| compound | space group | system | theory | remark | result | experiment |
|---|---|---|---|---|---|---|
| an extra Ba atom in amorphous Al2O3 | - | charge +2, mean over cells | HSE06 on r²SCAN geometries | not checked against measurements; a learned potential made the glass; a lower path may be missing | ΔE‡ for 10 Å migration from the lowest-energy site 5.41 eV | - |
| Ir(211) with adsorbed CC(O)O | - | - | rev-vdW-DF2 | this method missed its lab check | formation energy (gas-phase references: CH4, H2O, H2) 2.66 eV | - |
| C on the N site at the 180° domain boundary on the (10-10) plane in wurtzite AlN | - | IDB*-type zigzag wall, -2% biaxial c-plane strain, defect charge -1, wall area per defect 92 Å², migration under a flat-wall constraint | HSE06 on r²SCAN+rVV10 geometries | not checked against measurements | total barrier to moving the same area of domain wall with no defect present 3.769 eV | - |
| cubic aluminum phosphide | - | Ni(Al) | DFT-HSE06 | this method missed its lab check on levels | ZPL (e⁻ capture at q = 0) 1.50 eV; Franck–Condon shift for electron capture at charge 0 0.24 eV; mean energy of the phonons coupled to electron capture by a center of charge 0 40 meV; lower limit on the Huang–Rhys factor for electron capture by a center of charge 0 5.9; classical barrier for electron capture by multiphonon emission at a center of charge 0 1.69 eV; peak photon energy emitted if electron capture by the 0 charge state is radiative 1.27 eV | - |
| MnP-type NiSi(010) + 7.0 H/nm² (random deposition, annealed) | - | ensemble average over 2 supercells, each 114 Å² in surface area | PBEsol + Boltzmann transport | the same calculation in r2SCAN missed its lab check on pure metals | surface diffuseness 1 − p (0 = fully specular) 0.882; dρ/d(1/t) per surface in the thick-film limit, averaged over transport directions 19.17 μΩ cm nm; surface-scattering contribution to the resistivity–thickness product per surface, thick-film limit, current along [100] 13.99 μΩ cm nm; surface-scattering contribution to the resistivity–thickness product per surface, thick-film limit, current along [001] 24.32 μΩ cm nm | - |
| Si (silicon) | - | Zn(Si), spin magnetic moments of 1 and 0 μB in charge states -1 and -2, respectively | DFT-HSE06 | this level is far from its measurements | (2-/-) thermodynamic transition level above the valence band edge 0.64 eV; (2-/-) thermodynamic transition level below the conduction band edge 0.49 eV | Si (Fd-3m): defect level above the valence band = 0.31 eV (for Zn, double acceptor, lower level), defect level below the conduction band = 0.52 eV (for Zn, double acceptor level, -/2- transition) |
| otherwise H-covered Ge(001)-2×1 | - | reaction SiHCl3(g) → SiCl3* + H* (dissociative adsorption) at the two atoms of one dimer (bare Ge and bare Ge), 2.56 nm² cell | r²SCAN+rVV10 | - | change in activation energy on including ZPE, with the adsorbed state as the initial state -0.05 eV; zero-point energy correction to the transition-state energy relative to the separated reactants -0.04 eV; zero-point vibrational energy (ZPVE) correction to the adsorption energy of the reactant before it reacts 0.01 eV; ΔZPE of reaction (separated reactants → product) 0.00 eV | - |
| wurtzite ZnO | P63mc | B migration by the interstitial mechanism, path: the lowest for long-range travel within one plane, charge +3 | DFT-PBEsol | not checked against measurements | E_mig 1.12 eV; migration volume ΔV_m = ∂E_m/∂P -3.8 Å3; strain derivative of the migration barrier for biaxial strain in the (001) plane (tensile positive) 71 meV/%; smallest signed change in migration barrier per unit tensile strain over all orientations, uniaxial stress along [100] 16 meV/%; maximum strain derivative of the migration barrier over orientations, uniaxial stress along [100] (tensile strain positive) 23 meV/% | - |
| a-InGaZnO (In:Ga:Zn = 4:1:1) | - | O atom (bonded to 3 In and 1 Ga; 2.51 Å from the defect) at interstitial H (charge -1; as H on metal; nearest metals In at 1.8 Å, In at 2.1 Å, Zn at 2.2 Å, Zn at 2.8 Å and Ga at 3.0 Å) | HSE06 on r²SCAN geometries | such values missed their lab check; a learned potential made the glass; the structure isn't a minimum in HSE06; usually not the lowest form at this charge | nuclear quadrupole coupling constant C_Q of ¹⁷O 2.54 MHz | - |
| Hf3Ni7 | P-1 | relaxed using the r2SCAN functional, a the shortest axis and c the longest | LAK | - | ⟨v_F⟩ 2.22 ×10⁵ m/s | - |
| non-crystalline InGaZnO4 formed by cooling at 270 kelvin per picosecond | - | O atom (bonded to 2 Ga and 1 Zn; 3.68 Å from the defect) at an O vacancy (charge 0; the missing O was bonded to 1 In and 2 Zn; nearest metals Zn at 1.4 Å, In at 1.7 Å, Zn at 1.8 Å, In at 3.2 Å and Zn at 3.5 Å) | DFT-r2SCAN | not checked against measurements; a learned potential made the glass; the structure isn't a minimum in HSE06; with the core hole its sign may differ | O 1s binding energy shift in the initial-state approximation, relative to the O mean in the pristine film 0.38 eV; O 1s BE shift (initial state only, same atom, defective minus pristine) -0.04 eV | - |
| MgF2(110) | - | ligand transfer F* + HCl → Cl* + HF, which hands Cl to a top Mg atom (originally bonded to 5 F), 1.58 nm² cell | rev-vdW-DF2//r²SCAN+rVV10 | r2SCAN+rVV10 missed its lab check on barriers; no saddle was found; the ligand ends on another atom | activation barrier relative to the adsorbed state 1.18 eV | - |
| Sb(SiMe3)3 adsorbed on α-cristobalite SiO2(101) with 4.9 single silanols per nm² | - | molecularly adsorbed at 0.61 per nm² | ωB97M-V//r²SCAN+rVV10 | the same calculation in r2SCAN+rVV10 missed its lab check | E_slab+ads − E_slab − E_ads,free -0.96 eV | - |
| SiO2/Si(001) (model 3) | - | Si dangling bond (backed by three Si, a centre of the Pb family) with added Cl near the interface, distance from interface 1 into the Si: 0.9 Å | DFT-r2SCAN | one site in one model; the site was built around H, so may be tight; a lower structure may be missing; not checked against measurements | binding energy of Cl relative to a free Cl atom (positive if bound), charge state 0 before and after binding 3.96 eV; binding energy referenced to a single Cl atom in vacuum (p-type limit with E_F at the Si VBM, positive for exothermic binding) 3.96 eV; energy required to remove Cl as a free atom with E_F at the center of the Si bandgap 3.96 eV; E_b vs. free Cl atom (E_F = E_C of Si, positive if bound) 3.80 eV | - |
| Mo | Im-3m | - | r²SCAN+SOC | not checked against measurements | e-ph coupling constant 0.416; transport electron-phonon coupling constant λ_tr 0.387; logarithmic average phonon frequency ω_log 23.0 meV | electron–phonon coupling constant = 0.41 (by McMillan's formula, inverted McMillan formula from Tc and the Debye temperature) |
| single N2 molecule in an interstitial position in amorphous 1:5 Ga-Zn oxide | - | at a void-edge site hosting molecular N2 at q = 0, neither N coordinated to a metal, E_F = E_C, N2 gas reference | DFT-HSE06 | a learned potential made the glass; not checked against measurements; without dispersion; one site in one model | formation energy in charge state 0 1.43 eV | - |